{"formula": "wurtzite InN", "sg": "P63mc", "xc": "vdW-DF-cx", "remark": "without LO-TO splitting", "highest optical phonon frequency at Γ [cm⁻¹]": 557, "experimental value": "InN (F-43m): highest zone-centre phonon 457 cm⁻¹ (film, Raman scattering)"}
{"formula": "rutile GeO2", "sg": "P42/mnm", "xc": "TPSS", "calculated minimum direct band gap [eV]": 1.341, "experimental value": "band gap 4.68 eV (rutile, 10 K, optical absorption)"}
{"formula": "wurtzite cadmium oxide", "xc": "HSE03", "calculated minimum direct band gap [eV]": 0.897, "experimental value": "CdO (rocksalt, Fm-3m): smallest direct gap 2.3 eV (optical band gap)"}
{"formula": "Mg3S2Se", "sg": "R3", "xc": "GGA-PBEsol", "ΔHf [eV per atom]": -1.35}
{"formula": "molybdenum disulfide", "case": "ultrathin sheet", "xc": "GGA-PBEsol", "electron affinity (EA) [eV]": 4.18}
{"formula": "MnFePt6", "sg": "P4/mmm", "case": "+1% uniaxial strain along [110]", "xc": "GGA-PBEsol", "calculated band-gap energy [eV]": 0.00}
{"formula": "marcasite ruthenium diphosphide", "case": "+1% uniaxial strain along [100]", "xc": "GGA-PBEsol", "average volume per atom [A^3/atom]": 14.4, "experimental value": "unstrained RuP2 (Pnnm): volume 14.42 Å³/atom (diffraction)"}
{"formula": "wurtzite mercury sulfide", "sg": "P63mc", "case": "-1.2% uniaxial strain along [11-20]", "xc": "GGA-PBE", "softest optical mode frequency at q = 0 (negative if unstable) [cm⁻¹]": 24.44}
{"formula": "LaGdCuO4 (lanthanum gadolinium copper oxide)", "sg": "I4mm", "xc": "GGA-PBE", "maximum site-projected spin moment [μ_B]": 6.767}
{"formula": "Sr2ZnMoO6 (strontium zinc molybdenum oxide)", "sg": "Fm-3m", "case": "+2.25% biaxial strain in the (110) plane, other dimensions held", "xc": "PBE0@PBE", "calculated band-gap energy [eV]": 4.70, "experimental value": "unstrained Sr2ZnMoO6 (I4/m): band gap 2.7 eV (powder, diffuse reflectance)"}
{"formula": "LiCuAg6O4 (lithium copper silver oxide)", "sg": "C2", "xc": "GGA-PBE", "remark": "doubtful: the cell's symmetry or starting geometry may have kept it from a lower structure", "cell parameter a [Å]": 8.543, "b lattice parameter [Å]": 9.759, "lattice constant c [Å]": 5.844, "mass density [g/cc]": 7.303, "mean nearest-neighbor separation [Å]": 2.100, "β (conventional cell) [deg]": 133.2}
{"formula": "NaO3Cl", "sg": "P21/m", "xc": "GGA-PBEsol", "bulk modulus [GPa]": 25, "experimental value": "NaO3Cl (phase not stated): bulk modulus 25.6 GPa (293 K, cubic, from single-crystal elastic constants)"}
{"formula": "TaW2Mo3 intermetallic", "sg": "Pm", "xc": "PET-MAD-S 1.6 (machine-learned potential)", "ΔHf [eV per atom]": -0.05}
{"formula": "Ba2TiSnO6 (barium titanium tin oxide)", "sg": "P4/mmm", "case": "+1.2% uniaxial strain along [001]", "xc": "r²SCAN", "average volume per atom [A^3/atom]": 13.5}
{"formula": "GeSi2C2Sn", "sg": "Cm", "case": "-1% uniaxial strain along [001]", "xc": "GGA-PBEsol", "cell parameter a [Å]": 11.41, "b lattice parameter [Å]": 3.452, "lattice constant c [Å]": 5.013, "mass density [g/cc]": 5.010, "mean nearest-neighbor separation [Å]": 2.016, "shortest Si–neighbor distance in the first coordination shell [Å]": 1.887}
{"formula": "Na5V2O6 (sodium vanadium oxide)", "sg": "P-31m", "xc": "PBE+U", "magnetic moment [μ_B/atom]": 0.23}